Simulation summary

## potassium hexafluoronickelate(IV) (space group Fm-3m)
r2SCAN+rVV10 results
E_form: -2.53 eV atom⁻¹
experiment: formation enthalpy -1963 kJ/mol, or -2.261 eV per atom (at 298 K, by solution calorimetry)

## Tl4BaSnTe4 (space group R-3m)
r2SCAN+rVV10 results
cell volume per atom: 35.8 Å³ per atom

## rhombohedral molybdenum disulfide
vdW-DF3-opt2 results
ρ_calc: 5.01 g cm⁻³
experiment: density 5.0098 g/cm³ (3R, single crystal)

## Rb3LuCl6 (space group R-3)
PBE results
cell volume per atom: 38.1 Å³ per atom

## BaCuAuO4 (space group C2/m)
r2SCAN results
elastic shear modulus: 29 GPa
Young's modulus (Y): 76 GPa

## ZnV2O4 (space group I4_1/a)
r2SCAN+U results
net magnetic moment μ: 0.00 μB/atom

## Rb2KLuF6 (space group Fm-3m)
r2SCAN results
cell volume per atom: 19.8 Å³ per atom

## RbBiMgPdO6 (space group P312)
PBEsol, Reuss's bound at 300 K results
Reuss lower bound on the bulk modulus at room temperature from GGA-PBEsol: 33.7 GPa

## Li3Fe3SbO8 (space group C2/m)
r2SCAN+U results
E_form: -1.82 eV atom⁻¹

## Mn3B10 (space group C2/m)
r2SCAN results
largest atomic magnetic moment: 0.78 μB
magnetization: 0.00 T
spin polarization ratio at the Fermi energy (absolute value): 0.0 %
E(lowest non-FM order) − E(FM): -13 meV per magnetic atom

## LiYS2 (space group Cm)
r2SCAN results
ρ_calc: 3.21 g cm⁻³
formation energy ΔEcp relative to the most competing phases: 58 meV atom⁻¹
atomization energy per atom: 4.97 eV atom⁻¹

## calcium triphosphide (space group P-1)
r2SCAN+rVV10 results
E_form: -0.77 eV atom⁻¹

## Cs3MnF5 (space group P4/mmm), compare: mixture
RPBE results
volume V from the Hammer–Hansen–Nørskov functional (RPBE): 24.61 Å³ per atom
RPBE formation energy: -2.527 eV atom⁻¹
highest RPBE on-site magnetic moment: 4.18 μB

## Na3Ca(SO4)2F (space group Fmm2)
HSE06 results
calculated band-gap energy: 6.93 eV

## HfFe5 (space group P6_3mc)
r2SCAN results
net magnetic moment μ: 1.99 μB/atom

## Sb2TeSe2 (space group P2_1/m)
r2SCAN+rVV10 results
cell volume per atom: 30.4 Å³ per atom
experiment: Sb2TeSe2 (R3m): volume 28.79 Å³/atom (diffraction)